Calculated properties

* SiO2 (Pna21): PBE volume 15.5 Å³ per atom [observed: SiO2 (P3121): volume = 12.56 Å³/atom (diffraction)]
* WMoS3Te (P3m1), +0.8% biaxial strain in the (0001) plane: optB88-vdW calculated smallest direct gap 1.240 eV
* tetragonal BaTiO₃ (#99), (001) in-plane biaxial strain of -1%: PBE lattice constant a 3.951 Å, lattice constant c 4.305 Å, density 5.761 g/cm³, mean distance to the nearest neighbour 2.079 Å, shortest distance from Ba to its first shell of neighbours 2.805 Å, longest distance from Ba to its first shell of neighbours 3.043 Å [observed: unstrained BaTiO3 (P4mm): density = 6.02 g/cm³ (300 K); unstrained BaTiO3 (tetragonal perovskite, P4mm): a = 3.994, c = 4.038 Å (298 K)]
* hexagonal ZnSe (#194): PBE+D3(BJ) formation energy -0.41 eV per atom [observed: ZnSe (F-43m): formation enthalpy = -159.1 kJ/mol (298 K)]
* fluorite CaF₂: PBEsol volume 13.5 Å³ per atom [observed: volume = 13.59 Å³/atom (diffraction)]
* orthorhombic PtNiGeSi (#31): CHGNet 0.3.0 (machine-learned potential) volume 14.6 Å³ per atom
* trigonal Sn₄Pb₄C₅Ge₃ (#156): rev-vdW-DF2 volume 21.8 Å³ per atom
* HfTiNb2Si4 (Pm), -1.5% biaxial strain in the (100) plane: PET-OMAD-S (machine-learned potential) energy relative to the unstrained cell 7.063 meV/atom, mean in-plane stress, positive in tension -5.064 GPa
* W3MoS6Se2 (P3m1), +3% uniaxial strain along [11-20]: PBE+D3(BJ) volume 18.3 Å³ per atom
* orthorhombic WMoSe₄ (#51), (001) in-plane biaxial strain of -0.5%: HSE06@PBE calculated band gap 1.18 eV [observed: Mo0.5W0.5Se2 (monolayer, P63/mmc): optical gap = 1.57 eV (monolayer, 300 K, photoluminescence)]
* hexagonal KZnSb (#186): HSE06 calculated smallest direct gap 0.891 eV
* Ga2Al2SbAs3 (Cm), +2.25% biaxial strain in the (010) plane, other dimensions held: HSE06@PBE calculated band gap 0.75 eV